Computed values

ordered Ti₀.₅Hf₀.₅C (space group R3m); SevenNet-0 (machine-learned potential) (remark: without LO-TO splitting); highest zone-center phonon frequency 610 cm-1
Sn₂Ni₂TiHf (space group Pmn2₁), +4.5% (100) biaxial strain; PET-MAD-S 1.6 (machine-learned potential) (remark: without LO-TO splitting); highest zone-center phonon frequency 236 cm-1
Hf₂ZnMgO₆ (space group R3); PBEsol (remark: without LO-TO splitting); highest zone-center phonon frequency 657 cm-1
ordered CdS₀.₅Se₀.₅ (space group R3m), -3% (0001) biaxial strain, out-of-plane dimension fixed; Stillinger-Weber (force field) (remark: without LO-TO splitting); highest zone-center phonon frequency 381 cm-1
wurtzite aluminum antimonide (space group P6₃mc), -0.5% (112̄0) biaxial strain; PBEsol (remark: without LO-TO splitting); highest zone-center phonon frequency 322 cm-1; vs measured: unstrained AlSb (F-43m): highest zone-centre phonon = 319 cm⁻¹ (infrared reststrahlen reflectivity)
B2 AlPt (space group Pm3̄m), +0.75% (001) biaxial strain; PBE (remark: without LO-TO splitting); highest zone-center phonon frequency 209 cm-1
SnP₂ (space group Pa3̄); MACE-MPA-0 (machine-learned potential) (remark: without LO-TO splitting); highest zone-center phonon frequency 432 cm-1
Ti₄HfZr₃Si₈ (space group Pmm2); MACE-MPA-0 (machine-learned potential) (remark: without LO-TO splitting); highest zone-center phonon frequency 373 cm-1
MoW₂Si₆ (space group C222), +1.5% (001) biaxial strain, out-of-plane dimension fixed; PBEsol (remark: without LO-TO splitting); highest zone-center phonon frequency 410 cm-1
Ga3AlAs4 (space group Amm2), at 2 GPa; PBE (remark: without LO-TO splitting); highest zone-center phonon frequency 363 cm-1
CuPt-ordered GaP₀.₅As₀.₅; PBE (remark: without LO-TO splitting); highest zone-center phonon frequency 337 cm-1
YLaTaNbO8 (space group P2); MACE-MPA-0 (machine-learned potential) (remark: without LO-TO splitting); highest zone-center phonon frequency 756 cm-1